Computed values

CuAu-ordered GaP$_{0.5}$As$_{0.5}$, (001) biaxial strain, ε = +0.75% by GGA-PBEsol => transverse speed of sound in a polycrystal 3.165 km/s, elastic Debye temperature 375.7 K
TiSiC$_2$ in P3m1, uniaxially strained by +2% along [0001], zero transverse strain by GLLB-SC (remark: doubtful) => electron effective mass 0.39 electron masses
cadmium zinc germanide (Cd$_2$ZnGe) in F$\bar{4}$3m by GGA-PBEsol => density 7.761 g/cm³, mean distance to the nearest neighbour 2.932 Å, lattice constant a 6.772 Å, mean distance from the Cd site to its 8 nearest neighbours 2.932 Å
AlB2N2P in I-4m2 by GGA-PBEsol => hole mass (harmonic mean over directions) 0.370 m_e, shear modulus (Hill average) 165.7 GPa, Young's modulus (Hill average) 396.2 GPa, elastic constant C11 469.8 GPa, elastic constant C12 33.88 GPa
cubic boron monoarsenide in F$\bar{4}$3m by GFN1-xTB (tight binding) => volume 13.1 Å³ per atom; vs measured: volume 13.63 Å³/atom (diffraction)
wurtzite MgSe in P63mc by PET-OMAD-S (machine-learned potential) => formation energy -1.22 eV per atom; vs measured: MgSe (phase not stated): formation enthalpy -272.9 kJ/mol
ScMg intermetallic in Pm$\bar{3}$m, lattice fixed to that of ScAg by GGA-PBEsol => mean distance to the nearest neighbour 2.929 Å, mean distance from the Mg site to its 8 nearest neighbours 2.929 Å
NaCl-type barium monosulfide, (110) biaxial strain, ε = -2.4% by GW (G₀W₀@PBE) => computed band gap 3.26 eV; vs measured: unstrained BaS (Fm-3m): band gap 3.81 eV (an indirect gap, at an unstated temperature)
TaTiNbN3 in I4mm by r²SCAN => density 9.761 g/cm³, mean distance to the nearest neighbour 2.134 Å, lattice constant a 3.081 Å, lattice constant c 13.04 Å, mean distance from the Ta site to its 6 nearest neighbours 2.178 Å
ordered Hg$_{0.5}$Zn$_{0.5}$Te in P$\bar{4}$m2 by DFT-LDA => volume 30.2 Å³ per atom
Al$_2$GaSbP$_2$ in P3m1 by GGA-PBEsol (remark: without LO-TO splitting) => highest zone-center phonon 425 cm⁻¹
fcc lanthanum metal, (001) biaxial strain, ε = +1% by r²SCAN (remark: doubtful) => energy relative to the unstrained cell 0.725 meV/atom
stannite CZGeSe by PET-OMAD-S (machine-learned potential) => volume 21.4 Å³ per atom; vs measured: volume 21.73 Å³/atom (diffraction)
Cu2O in Pn-3m by r²SCAN => volume 12.9 Å³ per atom; vs measured: volume 12.96 Å³/atom (diffraction)
Al2CGe in P63/mmc by GGA-PBEsol => density 4.392 g/cm³, mean distance to the nearest neighbour 2.242 Å, lattice constant a 3.082 Å, lattice constant c 12.74 Å, mean distance from the Al site to its 3 nearest neighbours 2.060 Å
rubidium lithium oxide (RbLiO) in P4/nmm by r²SCAN => computed smallest direct gap 1.511 eV
TaVN2 in Imm2 by SevenNet-0 (machine-learned potential) => formation energy -0.98 eV per atom
ordered Cd$_{0.5}$Hg$_{0.5}$S in P3m1 by PBE0@PBE => computed smallest direct gap 1.811 eV
α-AlF3 in R-3c, -3% biaxial strain in the (0001) plane by PBE0@PBE => computed smallest direct gap 11.30 eV; vs measured: unstrained AlF3 (R-3c): band gap 11.0 eV (approximate value)
fcc calcium metal, (111) biaxial strain, ε = +2% by GGA-PBEsol => resistivity from phonons at 300 K (in the basal plane) 8.366 μΩ cm, electrons' mean free path at 300 K 18.67 nm; vs measured: unstrained Ca (fcc, Fm-3m): resistivity 3.43 μΩ cm (273 K)
2H-YCuO$_2$ by PET-OMAD-S (machine-learned potential) => elastic constant C44 37.27 GPa, Poisson's ratio (Hill average) 0.307
Zn$_4$SeO$_3$ in P$\bar{4}$3m by GGA-PBE => volume 14.6 Å³ per atom
CdZn2S2Se in I-4m2 by PET-OMat-S (machine-learned potential) => volume 23.2 Å³ per atom
Cd$_3$S$_2$Se in I$\bar{4}$m2 by PBEsol+D3(BJ) => hole mass (harmonic mean over directions) 0.220 m_e
hafnium niobium nitride (Hf$_2$NbN$_3$) in P$\bar{3}$m1 by WC => density of states within about 0.2 eV of the Fermi level 0.335 states/eV per atom
rock-salt CaSe in Fm-3m, +2% biaxial strain in the (001) plane, other dimensions held by r2SCAN+rVV10 => computed smallest direct gap 3.424 eV; vs measured: unstrained CaSe (NaCl type, Fm-3m): smallest direct gap 4.9 eV (single crystal, 2 K, direct gap at X point)
CrB-type calcium monosilicide in Cmcm by GGA-PBEsol => density of states within about 0.2 eV of the Fermi level 0.462 states/eV per atom, mean Fermi velocity 3.464 10⁵ m/s, Drude plasma energy (mean over directions) 3.033 eV, resistivity times mean free path, ρλ (mean over directions) 24.09 10⁻¹⁶ Ω m²
defect chalcopyrite cadmium aluminum selenide in I$\bar{4}$ by GGA-PBEsol => volume 25.3 Å³ per atom; vs measured: volume 25.20 Å³/atom (diffraction)
hexagonal close-packed titanium, (0001) in-plane biaxial strain of +1.6%, no out-of-plane cell relaxation by GGA-PBEsol => density of states within about 0.2 eV of the Fermi level 1.092 states/eV per atom, mean Fermi velocity 2.708 10⁵ m/s, Drude plasma energy (mean over directions) 3.891 eV, Drude plasma energy (in the basal plane) 3.914 eV, Drude plasma energy (along c) 3.843 eV, resistivity times mean free path, ρλ (mean over directions) 11.49 10⁻¹⁶ Ω m²; vs measured: unstrained Ti (P63/mmc): plasma energy 2.52 eV (Drude fit by eye to infrared optical constants)
D022 titanium trialuminide, (001) biaxial strain, ε = +0.75% by GGA-PBE => lowest optical phonon at the zone centre (negative if imaginary) 196.1 cm⁻¹
antifluorite dilithium selenide in Fm$\bar{3}$m, (111) biaxial strain, ε = +1% by GGA-PBEsol (remark: without LO-TO splitting) => highest zone-center phonon 349 cm⁻¹
rock-salt lanthanum monoselenide by r²SCAN => bulk modulus 73 GPa; vs measured: bulk modulus 74 GPa